In₂Ni₃Te₂ (space group C2/m, no. 12)
functional: PET-OMat-S (machine-learned potential)
mean atomic volume: 19.8 Å^3/atom

Au₄In₃Sn₃ (space group P2/c, no. 13)
functional: HSE06 hybrid DFT
mean atomic volume: 24.0 Å^3/atom

TaPt3 (space group Pm-3m)
functional: WC
mean atomic volume: 15.6 Å^3/atom
experiment: TaPt3 (Pmmn): volume = 15.39 Å³/atom (diffraction)

C₆H₆N₂O₂Te (space group P1̄, no. 2), biaxially strained by +2% in the (001) plane
functional: rVV10
mean atomic volume: 11.7 Å^3/atom

N₄NbTiV₂ (space group P4/mmm, no. 123)
functional: r2SCAN meta-GGA
mean atomic volume: 9.5 Å^3/atom

Al₃As₆In₄P (space group R3m, no. 160)
functional: r2SCAN meta-GGA
mean atomic volume: 25.6 Å^3/atom

AgSeTeY (space group P2/m, no. 10)
functional: r2SCAN meta-GGA
mean atomic volume: 26.9 Å^3/atom

Al₃B₂Sb₅ (space group I4̄m2, no. 119), biaxially strained by -4.5% in the (001) plane
functional: HSE06 hybrid DFT
mean atomic volume: 23.0 Å^3/atom

Al₃As₅In₄Sb₂ (space group R3m, no. 160), biaxially strained by -0.8% in the (101̄0) plane
functional: PET-OMat-S (machine-learned potential)
mean atomic volume: 28.5 Å^3/atom

Al₂C₆Cl₁₀N₂Te₄ (space group P1̄, no. 2)
functional: r2SCAN+rVV10
mean atomic volume: 24.5 Å^3/atom

PtAl5 (space group P-3m1)
functional: EAM (force field)
remark: doubtful: it relaxed to a cell whose proportions differ from the given one's by over 8%
mean atomic volume: 15.9 Å^3/atom

KO₂Ta (space group R3m, no. 160)
functional: SevenNet-l3i5 (machine-learned potential)
mean atomic volume: 12.8 Å^3/atom

ordered MgSi₀.₂₅Ge₀.₇₅P₀.₅As₁.₅ (space group P1, no. 1)
functional: r2SCAN meta-GGA
mean atomic volume: 23.6 Å^3/atom

CuGa2PS2 (space group I-4m2), +1.5% uniaxial strain along [001]
functional: HSE06 hybrid DFT
mean atomic volume: 19.6 Å^3/atom

Zr2PtRu3Si4 (space group P-4m2)
functional: PET-OMat-S (machine-learned potential)
mean atomic volume: 15.9 Å^3/atom

CHf₂In MAX phase
functional: MACE-MPA-0 (machine-learned potential)
mean atomic volume: 17.7 Å^3/atom